| Formula | Symmetry | System | experiment | Theory | Calculated band-gap energy [eV] |
|---|---|---|---|---|---|
| B$_{4}$FeY | Pbam | - | - | r2SCAN | 0.0 |
| C$_{4}$N$_{4}$PtRb$_{2}$ | Imma | - | - | HSE06 | 3.2 |
| La4Pd3Bi8 | P-4m2 | - | - | HSE06 | 0.0 |
| RbSb | P2$_{1}$/c | - | RbSb (P212121): band gap = 0.88 eV | G0W0 with spin-orbit coupling | 1.5 |
| Hf$_{4}$N$_{7}$OY$_{4}$ | R3m | NM calculation | - | r2SCAN | 0.0 |
| BeN$_{4}$Si$_{2}$Zn | Pc | - | - | HSE06 | 5.9 |
| LiZnN | F-43m | - | band gap = 1.91 eV (at an unstated temperature) | HSE06 | 1.9 |
| calcium tantalum oxynitride (CaTaO$_{2}$N) | Pna2$_{1}$ | - | CaTaO2N (perovskite, Pnma): optical gap = 2.4 eV (powder, from absorption onset wavelength, diffuse reflectance) | r2SCAN | 2.2 |
| Be$_{7}$Cd$_{24}$PdSe$_{32}$ | P$\bar{4}$3m | - | - | r2SCAN+rVV10 | 0.0 |
| Ca3Ga3TaSi2O14 | P321 | - | - | HSE06 | 5.9 |
| Cu$_{2}$PbS$_{4}$Si | P3$_{2}$21 | - | Cu2PbS4Si (α, trigonal): band gap = 1.69 eV | PBEsol | 1.4 |
| BiNbO$_{6}$Ti | Pna2$_{1}$ | - | - | HSE06 | 3.7 |
| CoGa$_{3}$Lu$_{2}$ | P$\bar{3}$m1 | - | - | r2SCAN+rVV10 | 0.0 |
| Ge$_{3}$O$_{7}$ | P1 | NM calculation | - | r2SCAN | 3.3 |
| AuBi$_{15}$Ge$_{16}$Te$_{48}$ | C2 | - | - | HSE06 | 0.3 |
| O$_{5}$SiW | P4/n | - | - | r2SCAN | 3.5 |